DFT (r2SCAN) gives a (100) slab of NaAgGa2O4 (sodium silver gallium oxide) [I-4] a surface energy of 1.27 J/m2.
DFT (r2SCAN) gives the (110) surface of InAlSe2 [I4/mcm] a surface energy of 0.17 J/m2.
DFT (r2SCAN) gives Zr3Au2Al [Fd-3m] a volume of 19.7 Å³/atom.
DFT (r2SCAN) gives a GeSi7(100) slab [P-43m] a surface energy of 1.57 J/m2.
DFT (r2SCAN) gives the Fe-Sn compound Fe5Sn [P-3m1] a net magnetic moment of 2.18 μB/atom.
DFT (r2SCAN) predicts that the Nb-Ni compound Nb2Ni5 [Ibam] has a width of the hyperbolic range of photon energy of 0.00 eV, a chroma C* of 1, a lightness L* of 83, a redness a* of 0.00, a yellowness b* of 1 and a least plasma energy over polarisations of 2.30 eV.
DFT (r2SCAN) predicts that the (112) surface of VPd6Al [P4/mmm] has a surface energy of 1.62 J/m2.
DFT (r2SCAN) predicts that the La-Au-In compound La2Au3In5 [Cmc2_1] has a spread of the superconducting gap over the Fermi surface in r2SCAN of 70 %, a coherence length without defects in r2SCAN of 385 nm, a London penetration depth without defects in r2SCAN of 79 nm, a product of λ and the phonons' mean square energy in r2SCAN of 49 meV² and a logarithmic mean energy of the phonons that couple in r2SCAN of 6.9 meV.
Boltzmann equation in r2SCAN gives CuAlTeSe [Cc] a share of the lattice thermal conductivity that is tunnelling between modes at 300 K by the Boltzmann equation in r2SCAN of 1.27 %, a ratio of the best direction's lattice thermal conductivity to the worst's at 300 K by the Boltzmann equation in r2SCAN of 1.17, a lattice thermal conductivity in its worst direction at 300 K by the Boltzmann equation in r2SCAN of 6.10 W/(m K), a mean width of the phonons, as a share of their frequency, at 300 K by the Boltzmann equation in r2SCAN of 1.55 % and a mean lattice thermal conductivity in r2SCAN at 300 K of 6.57 W/(m K).
r2SCAN+U predicts that CoSb2O6 [P42/mnm] has a volume of 11.3 Å³/atom. Experiment gives it a volume of 11.14 Å³/atom (diffraction).
AMSET without the carriers' screening of phonons (r2SCAN's bands fitted to HSE06's, with spin-orbit coupling) gives HgAlSbTe [R3m] a mobility of electrons at 600 K by AMSET of 503 cm²/(V s), a peak power factor with electrons at 600 K by AMSET of 5.3 μW/(cm K²), a Seebeck coefficient with 10¹⁹ electrons per cm³ at 600 K by AMSET of -100 μV/K, a peak figure of merit with electrons at 600 K for an assumed lattice of 0.26, a mobility of electrons at 600 K by AMSET along the second-best axis of 495 cm²/(V s) and a rate at which polar phonons scatter electrons in the pure crystal at 600 K of 40.6 per ps.
AMSET without the carriers' screening of phonons (r2SCAN's bands fitted to HSE06's, with spin-orbit coupling) gives Al2GeTe [I-42d] a mobility of electrons at 600 K by AMSET of 85 cm²/(V s), a peak power factor with electrons at 600 K by AMSET of 31.6 μW/(cm K²), a Seebeck coefficient with 10¹⁹ electrons per cm³ at 600 K by AMSET of -379 μV/K, a peak figure of merit with electrons at 600 K for an assumed lattice of 1.03, a mobility of electrons at 600 K by AMSET along the second-best axis of 93 cm²/(V s) and a rate at which polar phonons scatter electrons in the pure crystal at 600 K of 44.4 per ps.